compound & space group & theory & calculated band-gap energy [eV] & experiment \\
\hline
Rb2KInF6 & R3 & HSE06 & 7.44 & - \\
monoclinic AgAuBr$_{4}$ & P2$_{1}$/c & HSE06 with spin-orbit coupling & 1.10 & - \\
trigonal Sc$_{2}$CuAuSi$_{2}$ & P3m1 & r²SCAN & 0.00 & - \\
rhombohedral Yb$_{2}$Mg(BO$_{3}$)$_{2}$ & R-3m & HSE06 & 2.50 & - \\
tetragonal CsLiCdTe$_{2}$ & I-4m2 & HSE06 & 2.42 & - \\
CrVO4-type aluminum phosphate & - & GW (G0W0 from r²SCAN) & 8.99 & AlPO4 (phase not stated): optical gap = 8.1 eV \\
orthorhombic RbMg$_{2}$AlSe$_{4}$ & Ama2 & HSEsol & 3.50 & - \\
perovskite gadolinium scandate & - & HSE06 & 6.19 & - \\
beta-Y2Si2O7 & C2/m & HSE06 & 6.60 & - \\
monoclinic RbCr(C$_{2}$O$_{4}$)$_{2}$·2H$_{2}$O & C2/m & r²SCAN+U & 3.59 & - \\
hexagonal ordered Cs$_{0.5}$Rb$_{0.5}$SnI$_{3}$ & P6$_{3}$/mmc & HSE06 & 1.65 & Cs0.5Rb0.5SnI3 (alloy, Pnma): band gap = 1.5 eV (film, photoluminescence peak) \\
monoclinic HfTaO$_{3}$N & P2$_{1}$ & an optimally tuned hybrid with spin-orbit coupling & 4.24 & Ta0.5Hf0.5N0.5O1.5 (alloy, P21/c): band gap = 2.27 eV (diffuse reflectance) \\
CuPN2 & Pna21 & r²SCAN & 2.40 & - \\
LiAuB2S5 & C2221 & TASK & 3.02 & - \\
orthorhombic SrNi$_{4}$RhSb$_{3}$ & Amm2 & r²SCAN & 0.00 & - \\
rock-salt lead telluride & - & PBE & 0.83 & band gap = 0.31 eV (direct) \\
Mn3NbO6 & P1 & r²SCAN & 1.01 & - \\
CsRbTe & P-62m & HSE06 & 2.43 & - \\
rhombohedral LuAuO$_{2}$ & R-3m & HSE06 & 3.51 & - \\
cubic Rb$_{2}$Ge$_{2}$O$_{3}$ & I2$_{1}$3 & GW (G0W0 from HSE06) & 3.75 & - \\
BiO(IO3) & P21 & HSE06 & 4.05 & BiO(IO3) (Pca21): optical gap = 3.27 eV (indirect, hydrothermal photocatalyst powder, UV-vis diffuse reflectance Tauc) \\
orthorhombic KTaTe$_{3}$ & Cmc2$_{1}$ & HSE06 & 0.00 & - \\
cubic BaRhAs & P2$_{1}$3 & HSE06 & 0.00 & - \\
rhombohedral Rb$_{3}$Ag$_{3}$Sb$_{2}$ & R-3m & HSE06 & 1.80 & - \\